| Crystal | Symmetry | System | Functional | Remark | Result | experimental value |
|---|---|---|---|---|---|---|
| Ag3CuS2 | I41/amd | on the r2SCAN structure | G0W0@HSE06 | - | calculated smallest direct band-gap energy E_g,dir 1.16 eV | band gap = 1.05 eV (tetragonal, 298 K, direct, approximate value) |
| rock-salt lanthanum monoselenide | No. 225 | - | rev-vdW-DF2 | - | average volume per atom 28.0 A^3/atom | volume = 27.65 Å³/atom (diffraction) |
| Heusler Pd2ZrAl | Fm-3m | - | PET-OMat (a learned potential that was trained on PBE), at its own relaxed structure and not DFT's | - | ΔH_f -0.81 eV per atom | - |
| hexagonal uranium diboride | No. 191 | - | PBE+D3 | - | a 3.048 Å; c lattice constant 3.990 Å | a = 3.136, c = 3.988 Å (AlB2 type) |
| zinc-blende aluminum arsenide | - | on the r2SCAN structure | r²SCAN with independent particles and r²SCAN's gap | - | optical permittivity ε_opt 8.43 | electronic permittivity = 8.16 |
| tetragonal InPS4 | No. 82 | - | RPBE | - | ΔH_f -0.34 eV per atom | - |
| rhombohedral bismuth triiodide | - | - | r²SCAN | - | c lattice constant 21.686 Å | a = 7.525, c = 20.703 Å (trigonal layered) |
| rock-salt RbI | Fm-3m | - | r²SCAN+D3 | - | static dielectric constant κ 4.6 | static permittivity = 4.83 (NaCl structure, 289 K, at 1 MHz) |
| orthorhombic PdK2Se10 | No. 55 | - | B3LYP | it relaxed far from the starting structure | average volume per atom 35.8 A^3/atom | - |
| monoclinic In2Na2GeS6 | No. 9 | - | PBE0 | - | calculated smallest direct band-gap energy E_g,dir 4.13 eV | band gap = 3.17 eV (powder, 298 K, UV-vis diffuse reflectance) |
| α-As2Te3 | C2/m | - | r²SCAN+rVV10 | - | average volume per atom 29.3 A^3/atom | volume = 28.35 Å³/atom (300 K, diffraction) |
| orthorhombic lithium metagermanate | No. 36 | - | GGA-PBEsol | - | rigidity modulus μ of the isotropic aggregate 41.2 GPa; polycrystalline Young's modulus E 104 GPa; Poisson's ratio of a randomly oriented polycrystal 0.259; c11 128 GPa; c12 45.6 GPa; c13 47.6 GPa | - |
| pyrochlore lanthanum zirconate | - | - | GGA-PBE | - | average volume per atom 14.6 A^3/atom | volume = 14.35 Å³/atom (diffraction) |
| BaMnO3 | P63mc | - | LAK | - | spin moment per Mn atom 2.50 μB | BaMnO3 (P63/mmc): ordered moment = 1.31 μB (for Mn, 1.7 K, neutron powder diffraction) |
| MnWO4 | P2/c | - | r²SCAN | - | cohesive energy (E_c) 6.06 eV per atom | - |
| tetragonal Hf3Si2 | No. 127 | - | PET-OMat (a learned potential that was trained on PBE), at its own relaxed structure and not DFT's | - | average volume per atom 18.1 A^3/atom | - |